Compound & Space group & Case & expt. & Theory & Cell volume per atom [Å^3/atom] \\
\hline
β-elemental tantalum & P4$_{2}$/mnm, #136 & - & Ta (P-421m): volume 18.41 Å³/atom (diffraction) & SevenNet-0 (machine-learned potential) & 19 \\
Bi2TeSe & P3m1 & - & - & PET-OMAD-S+D3(BJ) (machine-learned potential) & 29 \\
Ti$_{4}$CN$_{3}$ & Pmmm, #47 & -1% biaxial strain parallel to (010) & - & GFN1-xTB (tight binding) & 9 \\
ZrPtSi & Pnma, #62 & - & volume 16.17 Å³/atom (295 K, diffraction) & optB88-vdW & 17 \\
beta-trisilicon tetranitride & - & -1.6% biaxial strain parallel to (10$\bar{1}$0) & unstrained Si3N4 (P63/m): volume 10.42 Å³/atom (diffraction) & non-SCC DFTB (tight binding) & 10 \\
PbGe$_{2}$SnTe$_{5}$ & P3m1, #156 & under 2 GPa pressure & - & rev-vdW-DF2 & 29 \\
Sr2HfTiO6 & P4/mmm & P4/mmm order with 67% unlike pairs & - & PET-OMat-S (machine-learned potential) & 13 \\
praseodymium oxide iodide (PrOI) & P4/nmm, #129 & - & volume 25.49 Å³/atom (diffraction) & GGA-PBE & 28 \\
ordered Cd$_{0.5}$Zn$_{0.5}$Te & P$\bar{4}$m2, #115 & - & - & r2SCAN+D3(BJ)-ATM & 31 \\
cobaltosic oxide (Co$_{3}$O$_{4}$) & Fd$\bar{3}$m, #227 & under 3 GPa pressure & Co3O4 (Fd-3m) at ambient pressure: volume 9.37 Å³/atom (diffraction) & PET-OMat-S+D3(BJ) (machine-learned potential) & 9 \\
YAlS$_{3}$ & Pm$\bar{3}$m, #221 & under 2.5 GPa pressure & - & PET-OMat-S (machine-learned potential) & 19 \\
InPb4Te5 & I4/mmm & -2% uniaxial strain along [100] & - & r²SCAN & 34 \\
ordered In$_{0.75}$Al$_{0.25}$N & Pm, #6 & +0.75% biaxial strain parallel to (100) & - & PET-OMat-S (machine-learned potential) & 15 \\
AlSc$_{2}$Ga$_{3}$N$_{6}$ & P3m1, #156 & - & - & PET-MAD-S 1.6 (machine-learned potential) & 10 \\
purple plague (AuAl2) & Fm-3m & - & volume 18.00 Å³/atom (diffraction) & GGA-PBEsol & 18 \\
L12 MnPt3 & Pm-3m & - & volume 14.83 Å³/atom (diffraction) & GGA-PBEsol & 15 \\
SnRuN$_{2}$ & R3m, #160 & - & - & rev-vdW-DF2 & 15 \\
Ga$_{4}$TeSe$_{2}$S & P3m1, #156 & ordered, space group P3m1, 12% unlike pairs & - & PBE+D3(BJ) & 25 \\
FeBiO3 & Pm-3m & - & FeBiO3 (R3c): volume 12.48 Å³/atom (diffraction) & PET-OMat-S (machine-learned potential) & 12 \\
ordered Hf$_{0.5}$Zr$_{0.5}$Mo$_{2}$ & F$\bar{4}$3m, #216 & under 5 GPa pressure & - & MACE-MPA-0 (machine-learned potential) & 18 \\
MgSnTa2O8 & Amm2 & +1% biaxial strain in the (010) plane & - & GGA-PBE & 14 \\
Cs$_{2}$AgAsI$_{6}$ & Fm$\bar{3}$m, #225 & under 2 GPa pressure & - & GGA-PBE & 38 \\
cubic RbPbI3 & Pm-3m & - & - & GGA-PBEsol & 49 \\
B1 hafnium(III) nitride & - & under 10 GPa pressure & HfN (Fm-3m) at ambient pressure: volume 11.53 Å³/atom (diffraction) & CHGNet 0.3.0 (machine-learned potential) & 11 \\